Computed values

| formula | symmetry | system | functional | remark | result | expt. |
|---|---|---|---|---|---|---|
| TiHfPb$_2$O$_6$ | Pmm2, orthorhombic | - | GGA-PBE | doubtful: it includes the strain energy of another functional's geometry | formation energy per atom -2.4 eV atom⁻¹ | - |
| germanium(II) fluoride | P2$_1$2$_1$2$_1$, orthorhombic | uniaxial strain ∥ [001]: +4.5%, transverse dimensions constant | rev-vdW-DF2 | - | harmonic mean of the directional hole effective masses 2.268 m₀; E$_{strained}$ − E$_{unstrained}$ 1.481 meV atom⁻¹; longitudinal stress in uniaxial tension (+) or compression (−) 1.207 GPa | - |
| NbTaTiN$_3$ | Imm2, orthorhombic | (010) plane strained biaxially by +2.4% | r²SCAN | - | computed bandgap 0.0 eV | - |
| HfBaSi3O9 | P-6c2, hexagonal | (0001) biaxial strain, ε = -0.8% | mBJ | - | harmonic mean of the directional hole effective masses 3.711 m₀ | - |
| VBiTe$_4$ | P2/m, monoclinic | - | PBE+D3(BJ) | - | average Te-site bond length (first coordination sphere) 2.701 Å | - |
| MoWS$_4$ | P$\bar{6}$m2, hexagonal | (0001) plane strained biaxially by +0.5% | GGA-PBE | - | computed E$_g$^dir 1.471 eV | unstrained Mo0.5W0.5S2 (alloy, 2H, P63/mmc): smallest direct gap 1.94 eV (80 K, reflectance spectroscopy) |
| zinc-blende indium monobismuthide | - | (110) plane strained biaxially by +1% | PET-OMat-S (machine-learned potential) | - | E$_{strained}$ − E$_{unstrained}$ 1.359 meV atom⁻¹; half-trace of the in-plane stress tensor (compression negative) 0.525 GPa | - |
| cubic KSF | Fm$\bar{3}$m, cubic | uniaxial strain ∥ [111]: +3%, transverse dimensions constant | r²SCAN | - | E$_{strained}$ − E$_{unstrained}$ 1.554 meV atom⁻¹; longitudinal stress in uniaxial tension (+) or compression (−) 1.114 GPa | - |
| SnPN$_3$ | Amm2, orthorhombic | - | GW (G0W0 from PBE) | - | computed E$_g$^dir 2.644 eV | - |
| Sc$_2$CoLi | Fm$\bar{3}$m, cubic | - | LDA | - | density of states N(E) averaged over approximately E$_F$ ± 0.2 eV 0.651 states/eV per atom; mean carrier speed at the Fermi energy 3.844 10⁵ m/s; shear modulus (VRH average) 30.72 GPa; E$_{Hill}$ 83.22 GPa; elastic stiffness constant C$_{11}$ 164.2 GPa; elastic stiffness constant C$_{12}$ 60.70 GPa | - |
| vacancy-ordered double perovskite rubidium hexabromoplatinate(IV) | - | - | MACE-MPA-0 (machine-learned potential) | - | volume per atom 36 A^3/atom | - |
| demicheleite-(Br) (bismuth thiobromide) | - | - | PBE+D3 | - | computed E$_g$^dir 1.951 eV | BiSBr (Pnma): smallest direct gap 2.03 eV (film, photothermal deflection spectroscopy) |
| In$_2$ScYN$_4$ | R3m, rhombohedral | - | GGA-PBEsol | - | volume per atom 13 A^3/atom | - |
| Ga$_4$Ni$_3$Pt | R3, rhombohedral | - | GGA-PBE | - | density of states N(E) averaged over approximately E$_F$ ± 0.2 eV 0.327 states/eV per atom | - |
| CdBrI | P-4m2 | - | LDA | - | computed bandgap 1.6 eV | - |
| NiPt$_5$Co$_{10}$ | Pm, monoclinic | - | GGA-PBEsol | - | volume per atom 12 A^3/atom | - |
| VGeSi | F222, orthorhombic | (010) plane strained biaxially by +2.4% | LDA | - | volume per atom 14 A^3/atom | - |
| InGa2BN4 | Cm | at 5 GPa | GGA-PBEsol | - | unit-cell edge length a 11.37 Å; unit-cell parameter b 3.071 Å; length of lattice vector c 5.371 Å; ρ$_{calc}$ 6.325 g cm⁻³; average distance from each atom to its closest neighbor 1.762 Å; shortest B nearest-neighbour distance 1.560 Å | - |
| VN | P63/mmc | -3% biaxial strain in the (0001) plane, other dimensions held | r²SCAN | - | computed bandgap 0.0 eV | unstrained VN (NaCl type, Fm-3m): band gap 0 eV (a metal, no gap) |
| GaCuSSe | Cc, monoclinic | (100) plane strained biaxially by -2.4% | r²SCAN | - | harmonic mean of the directional hole effective masses 0.324 m₀ | - |
| MgGeF4 | Pmn21 | - | GLLB-SC | - | computed bandgap 6.9 eV | - |
| HfZrTi2O8 | Cmm2 | - | r²SCAN | - | harmonic mean of the directional hole effective masses 2.491 m₀ | - |
| V$_2$CN | R$\bar{3}$m, rhombohedral | - | GGA-PBE | - | density of states N(E) averaged over approximately E$_F$ ± 0.2 eV 0.561 states/eV per atom; mean carrier speed at the Fermi energy 3.696 10⁵ m/s | - |
| half-Heusler MnIrSb | - | +2.4% strain applied along the [001] axis | GGA-PBEsol | - | volume per atom 18 A^3/atom | - |